Simulation summary

We ran revPBE on RhAl (rhodium aluminide) in Pm-3m (in the NiAl lattice) and found that its computed band gap is 0.00 eV.

Experimentally, BP (phase not stated) has a formation enthalpy of -27.6 kcal/mol, or -0.598 eV/atom (298 K, crystalline, fluorine bomb calorimetry). When wurtzite boron phosphide is calculated with PBEsol, the heat of formation is -0.43 eV per atom.

Experiment gives CdS (P63mc) a band gap of 2.4 eV (295 K). When wurtzite CdS in P63mc is calculated with PBE+D3, the computed band gap is 1.17 eV.

When cubic perovskite BZO (9 GPa) is calculated with rigid-ion Morse (force field), the lowest zone-center optical phonon frequency (negative if imaginary) is 145.8 cm-1.

We ran PBE+D3(BJ) on W3MoS4Se4 in Pmm2 ((010)-plane biaxial strain: +1%) and found that its average volume per atom is 18.9 A^3/atom.

We ran PET-MAD-S 1.6 (machine-learned potential) on ordered ZnSe0.5Te0.5 in R3m ((0001)-plane biaxial strain: -1%) and found that its lowest zone-center optical phonon frequency (negative if imaginary) is 52.17 cm-1.

Experiment gives GeS (Pnma) a volume of 20.48 Å³/atom (diffraction). We ran r2SCAN+rVV10 on GeS (germanium monosulfide) in F-43m and found that its average volume per atom is 27.3 A^3/atom.

We ran GLLB-SC on GaAl5P6 in Cm (+3% biaxial strain in the (100) plane, other dimensions held) and found that its conduction-band effective mass is 0.37 m₀.

When YScN2 in P4/mmm is calculated with LDA, the density ρ is 5.395 g/cm^3, the mean nearest-neighbor separation is 2.314 Å, the length of lattice vector a is 3.281 Å, the cell parameter along the c axis is 4.627 Å and the average Sc-site bond length (6 nearest neighbors) is 2.318 Å.

When ordered Zr0.25Ti1.75N in Cm is calculated with PW91, the average volume per atom is 13.0 A^3/atom.

In experiments on Ni (Fm-3m), the ordered moment is 0.62 μB (for Ni, neutron scattering). We ran r2SCAN on fcc nickel and found that its N(E) within ~0.2 eV of EF is 1.285 states/eV per atom, its average electron speed at the Fermi level is 3.426 10⁵ m/s, its spin polarization around the Fermi energy is -77.56 % and its maximum local spin moment is 0.720 μ_B.

We ran r2SCAN on ScPO4 (scandium orthophosphate) in I-4 ((001)-plane biaxial strain: +0.8%) (remark: doubtful) and found that its hole effective mass mh* harmonically averaged over directions is 2.101 m₀.

Experiment gives Bi2O2Se (I4/mmm) at ambient pressure a hole mass of 0.3 m_e (single crystal, transverse, ARPES). We ran r2SCAN+D3(BJ) on Bi2O2Se (bismuth oxyselenide) in I4/mmm (4.5 GPa) and found that its hole effective mass mh* harmonically averaged over directions is 0.536 m₀.

When ordered Na0.5Rb0.5Au in Fm-3m is calculated with PBE, the lowest zone-center optical phonon frequency (negative if imaginary) is 28.88 cm-1.

As measured, NaBr (Fm-3m) has a band gap of 7.5 eV (rock-salt, approximate). We ran PBE on rock-salt NaBr in Fm-3m and found that its computed minimum direct band gap is 4.216 eV.

We ran GFN1-xTB (tight binding) on an atomically thin sheet of MoSe2 (molybdenum diselenide) (uniaxially strained in-plane by +2.4%, normal to a shortest lattice vector, remaining dimensions unchanged) and found that its E_strain is 4.329 meV/atom and its uniaxial stress as force per unit width (positive for tension) is 1.716 N/m.

We ran PBEsol on LiPbAs in P42/mmc and found that its heat of formation is -0.17 eV per atom.

We ran PET-OMat-S (machine-learned potential) on ordered Cd0.2Mg0.8O in I-4m2 and found that its compression modulus is 109 GPa.

When Mg3Cd3Zn2S8 in C2/m is calculated with HSE06@PBE, the computed band gap is 1.71 eV.

Experiment gives Sb2Se3 (Pnma) a formation enthalpy of -128.7 kJ/mol (298.15 K, weighted average of two determinations, calorimetry). When Sb2Se3 (antimony triselenide) in C2/m is calculated with PBE+D3(BJ), the heat of formation is -0.24 eV per atom.

When Mn3IrN in P-4m2 is calculated with PBE, the heat of formation is -0.33 eV per atom.

We ran PBE on K2CuFeCl6 in P4/mmm and found that its magnetic moment per atom is 0.45 μ_B/atom.

When ordered WS1.5Se0.5 in Imm2 is calculated with GFN1-xTB (tight binding) (remark: doubtful: it relaxed to a cell whose proportions differ from the given one's by over 8%), the average volume per atom is 17.5 A^3/atom.

When PdNi3Ge4 in Pm (-0.8% uniaxial strain along [100]) is calculated with PBE, the d_max from Ni to its first coordination shell is 2.898 Å and the average transverse strain is 0.296 %.